Simulation summary

We ran PBE on Co6 Fe1 Mn1 (space group Fm-3m, No. 225) (in the unit cell of MnFePd6) and found that its average distance from each atom to its closest neighbor is 2.762 Å and its avg. NN distance at the Co site (12 neighbors) is 2.762 Å. We ran LDA on C3 Ge2 Pb1 Si4 (space group R3m, No. 160) (6 GPa) and found that its D(E) averaged from about 0.2 eV below to about 0.2 eV above EF is 0.168 states/eV per atom. We ran PBE on rutile-type calcium bromide (space group P42/mnm, No. 136) (under uniaxial strain of -2% in the [110] direction) and found that its harmonic mean of the directional hole effective masses is 1.721 m₀, its total energy per atom referenced to zero strain is 2.029 meV/atom and its uniaxial tensile stress (negative in compression) is -0.889 GPa. When HfTiSn2S8 (space group C2/m) (+1.5% shear strain between [100] and [010]) is calculated with PBEsol (remark: doubtful: the gap is so narrow that the bands may be crossed or inverted), the calculated energy gap is 0.08 eV. We ran SevenNet-l3i5 (machine-learned potential) on ordered MgS0.8Te0.2 (space group I4/m, No. 87) and found that its single-crystal elastic constant C44 is 38.31 GPa, its polycrystalline Poisson's ratio ν (Hill average) is 0.260, its polycrystalline P-wave velocity is 5.999 km s⁻¹, its S-wave velocity of the polycrystalline material is 3.415 km s⁻¹ and its θD from elastic constants is 419.7 K. When galena (lead(II) sulfide) (relaxed from the rocksalt structure) is calculated with PBEsol, the atomic volume is 25.7 Å^3/atom. When it is measured, the volume is 26.06 Å³/atom (250 K, diffraction). We ran MS2 on PbBi (space group Fm-3m) and found that its calculated energy gap is 0.00 eV. We ran PBEsol on PtGe (space group P63/mmc) and found that its atomic volume is 16.9 Å^3/atom. In the lab, PtGe (Pnma) shows a volume of 16.08 Å³/atom (diffraction). We ran LDA on MgMn2SbBi (space group P3m1) and found that its D(E) averaged from about 0.2 eV below to about 0.2 eV above EF is 1.115 states/eV per atom, its spin polarization around the Fermi energy is 6.72 % and its largest on-site spin moment is 0.530 μ_B. We ran PBE on HfO2 (space group Pca21) (+2% uniaxial strain along [100]) and found that its lattice parameter a is 5.373 Å, its lattice parameter b is 5.022 Å, its c is 5.067 Å, its ρ is 10.23 g/cm^3, its average distance from each atom to its closest neighbor is 2.063 Å and its shortest Hf–X distance (X in the first shell) is 2.036 Å. In experiments on unstrained HfO2 (phase not stated), the density is 10.01 g/cm³. We ran PBE0@PBE on trirutile zinc tantalate (uniaxial ε_[110] = -2.4%, ε⊥ = 0) and found that its calculated minimum vertical band gap is 5.394 eV. As measured, unstrained ZnTa2O6 (Pbcn) has a band gap of 4.36 eV. We ran PBEsol on K3Sb (space group P63/mmc) and found that its K0 is 13 GPa.